Calculated properties

MS-PBEl gives the Ti-Ru-Al compound TiRu₅Al₄ [P4/mmm, No. 123] (at p = 10 GPa) a density of states N(E) averaged over approximately E_F ± 0.2 eV of 0.697 states/eV per atom.
rVV10 predicts that the hafnium zirconium niobium telluride HfZr₂NbTe₈ [P2/m, No. 10] has a density of states N(E) averaged over approximately E_F ± 0.4 eV of 0.492 states/eV per atom, an arithmetic mean of the Voigt and Reuss shear moduli of 20.56 GPa, an aggregate Young's modulus Y (VRH) of 50.61 GPa and a Hill-averaged Poisson ratio of 0.231.
LAK predicts that O1-NiO₂ [P3̄m1, No. 164] (uniaxial strain ∥ [0001]: +3%) has an electron effective mass m* of 0.91 m₀.
SCAN predicts that the magnesium lead zinc telluride MgPb₂ZnTe₄ [Pmm2, No. 25] has a calculated smallest valence-to-conduction band gap at the same k-point of 0.944 eV.
EAM (force field) gives the W-Co-Pt compound W₂CoPt₉ [P4/mmm, No. 123] an arithmetic mean of the Voigt and Reuss shear moduli of 48.06 GPa, an aggregate Young's modulus Y (VRH) of 134.9 GPa, an elastic modulus C11 of 284.0 GPa, an elastic modulus C12 of 220.4 GPa, an elastic modulus C13 of 209.1 GPa and an elastic modulus C33 of 252.9 GPa.
PET-OMat-S (machine-learned potential) predicts that Ni3Ag3Sn2 [P4mm] (-3.6% biaxial strain in the (001) plane, other dimensions held) (remark: doubtful: it relaxed to a cell whose proportions differ from the given one's by over 8%) has a strain energy of 32.27 meV atom⁻¹ and a ⟨σ_∥⟩ (tension positive) of -9.975 GPa.
rev-vdW-DF2 predicts that S₇Sb₂ [P1̄, No. 2] has a volume of 25.8 A^3/atom.
SevenNet-0 (machine-learned potential) gives Zr4TiN5 [C2/m] a min. optical phonon freq. at Γ (imag. as negative) of 112.8 cm⁻¹.
DFT-r2SCAN gives Ga [R3̄m, No. 166] a volume of 21.7 A^3/atom. In experiments on Ga (Cmcm), the volume is 18.68 Å³/atom (257 K, diffraction).
LDA+U predicts that the magnesium titanium oxide MgTiO₃ [P4mm, No. 99] (lattice fixed to that of MgHfO₃) (remark: doubtful) has a reciprocal of the direction-averaged inverse hole effective mass of 1.716 m₀.
PET-OMat-S (machine-learned potential) predicts that the La-Ga-Al compound LaGa₆Al [P4/mmm, No. 123] (uniaxial strain ∥ [110]: +3%) has a volume of 20.7 A^3/atom.
vdW-DF predicts that K3SiH7 [P4/mbm] has a calculated smallest valence-to-conduction band gap at the same k-point of 3.513 eV.